Calculated properties

- face-centered cubic Pd: r²SCAN volume 15.0 Å³ per atom [measured: volume 14.71 Å³/atom (diffraction)]